Computed values

PET-MAD-S 1.6 (machine-learned potential) run on Pb3Si3N8 (P-6) finished: volume = 13.9 Å^3/atom
MACE-MPA-0 (machine-learned potential) run on LaScAl2O6 (Imm2) finished: volume = 10.5 Å^3/atom
DFT-r2SCAN run on MnAl12 (Im-3) finished: volume = 15.6 Å^3/atom
SOGGA run on HfNi2Y (P4/mmm) finished: volume = 16.9 Å^3/atom
rVV10 run on Cl4GeMn (C2/m) finished: volume = 24.4 Å^3/atom
DFT-r2SCAN run on Ga3InZn4Zr8 (Immm), -1.5% biaxial strain in the (010) plane finished: volume = 18.7 Å^3/atom
r2SCAN+D3(BJ) run on Nb3S8Ti (P-3m1) finished: volume = 19.2 Å^3/atom
DFT-PBEsol run on BaSrTiRuO6 (F-43m), +1.5% uniaxial strain along [111] finished: volume = 12.3 Å^3/atom
DFT-r2SCAN run on Ga6InP7 (I-4m2), +2% biaxial strain in the (110) plane finished: volume = 21.4 Å^3/atom
DFT-PBEsol run on Bi2LiNaSe4 (P2/m) finished: volume = 25.0 Å^3/atom
PET-OMAD-S (machine-learned potential) run on BIn5P6 (C2/m), at 20 GPa finished: volume = 15.8 Å^3/atom
r2SCAN+D3(BJ) run on C34H44 (P-1), at 4.5 GPa finished: volume = 6.7 Å^3/atom [measured: C34H44 (P-1) at ambient pressure: volume = 8.63 Å³/atom (223 K, diffraction)]
MACE-MPA-0 (machine-learned potential) run on cadmium hafnate (CdHfO3) (R32), R3 order with 12% unlike pairs finished: volume = 14.3 Å^3/atom
TM run on As2Be (C2/c) finished: volume = 18.6 Å^3/atom
LAK run on Ta2Cd (I4/mmm) finished: volume = 20.1 Å^3/atom
SCAN+rVV10 run on Hg2MgS4Zn (R3m) finished: volume = 23.0 Å^3/atom